With WC, we obtain for monoclinic Ga2S3 in Cc a formation energy per atom of -0.79 eV/atom. Experiment gives it a formation enthalpy of -516.3 kJ/mol (298 K).

Calculations on yttrium scandium zirconium antimonide (YSc2ZrSb2) in I4mm with HSE (remark: doubtful: it includes the strain energy of another functional's geometry) yield a formation energy per atom of -0.87 eV/atom.

With rVV10, we obtain for Pt3Se4Te2 in Cm a formation energy per atom of -0.34 eV/atom.

Calculations on cadmium silver indium sulfide (Cd2AgInS4) in Cm with r²SCAN yield a formation energy per atom of -0.66 eV/atom.

With MS-B86bl, we obtain for In2Al4Te5Se in Cm (remark: doubtful: it includes the strain energy of another functional's geometry) a formation energy per atom of -0.42 eV/atom.

With r²SCAN, we obtain for ordered In0.25Al0.75N in R3m a formation energy per atom of -1.13 eV/atom.

Calculations on intermetallic Ni3Cu5 in Cmmm with GGA-PBEsol yield a formation energy per atom of 0.03 eV/atom.

With LDA, we obtain for intermetallic WPt9In2 in P4/mmm (remark: doubtful: it includes the strain energy of another functional's geometry) a formation energy per atom of -0.35 eV/atom.

Calculations on intermetallic SrNiIn4 in Cmcm with r2SCAN+rVV10 yield a formation energy per atom of -0.40 eV/atom.

With PET-OMat-S (machine-learned potential), we obtain for cobalt nickel silicide (Co2Ni3Si10) in I4/mmm a formation energy per atom of -0.42 eV/atom.

Calculations on intermetallic CaAuIn in Pnma with r²SCAN yield a formation energy per atom of -0.77 eV/atom.

With GGA-PBEsol, we obtain for Ti2PtAl3 in Cmmm a formation energy per atom of -0.67 eV/atom.

Calculations on SnGe2Si3C2 in Pm with r²SCAN yield a formation energy per atom of 0.65 eV/atom.

With SG4, we obtain for cesium arsenide (Cs3As) in P63cm a formation energy per atom of -0.23 eV/atom.

With MACE-MPA-0 (machine-learned potential), we obtain for ordered NiGe0.25Si0.75 in Cmc21 a formation energy per atom of -0.45 eV/atom.

Calculations on Mg4PtCu in I422 with optB88-vdW (remark: doubtful: it includes the strain energy of another functional's geometry) yield a formation energy per atom of -0.41 eV/atom.

Calculations on YAu3Ga2 in C2/m with r²SCAN yield a formation energy per atom of -0.59 eV/atom.

With SevenNet-l3i5 (machine-learned potential), we obtain for indium aluminum gallium phosphide (In3AlGaP5) in Pm a formation energy per atom of -0.32 eV/atom.

Calculations on ZrNiGa in P-62m with GGA-PBEsol yield a formation energy per atom of -0.70 eV/atom.

Calculations on zirconium lead oxide (Zr2PbO2) in I4/mmm with HSE yield a formation energy per atom of -2.16 eV/atom.

Calculations on InAl2P2Sb in Imm2 with GGA-PBEsol yield a formation energy per atom of -0.28 eV/atom.

With r²SCAN, we obtain for intermetallic AgPt3Cu2Al10 in Amm2 a formation energy per atom of -0.36 eV/atom.

With HSE, we obtain for Eu2CN2Cl2 in C2/m (remark: doubtful: it includes the strain energy of another functional's geometry) a formation energy per atom of -1.63 eV/atom.

With PET-MAD-S 1.6 (machine-learned potential), we obtain for La2SnGe2 in P4/mbm a formation energy per atom of -0.88 eV/atom.

With HSE, we obtain for GaAl3As3Bi in R3m a formation energy per atom of -0.39 eV/atom.

With OFR2, we obtain for YSc2Sb3 in I4/mmm (remark: doubtful: it includes the strain energy of another functional's geometry) a formation energy per atom of -1.11 eV/atom.

Calculations on ordered BaSi1.25Ge0.75 in R3 with GGA-PBEsol yield a formation energy per atom of -0.45 eV/atom.

Calculations on zirconium iridium antimonide (ZrIrSb) in P-42m with GGA-PBEsol yield a formation energy per atom of -0.66 eV/atom.

Calculations on LaSnSbO6 in P312 with r²SCAN yield a formation energy per atom of -2.41 eV/atom.

With r2SCAN+SOC, we obtain for palladium germanide (Pd25Ge9) in P-3 a formation energy per atom of -0.44 eV/atom.

Calculations on calcium magnesium vanadium oxide (CaMgV4O10) in Amm2 with HSE yield a formation energy per atom of -2.76 eV/atom.

Calculations on α-Si3N4 with HSE yield a formation energy per atom of -1.19 eV/atom. As measured, it has a formation enthalpy of -828.7 kJ/mol (powder, 298.15 K, fluorine combustion calorimetry).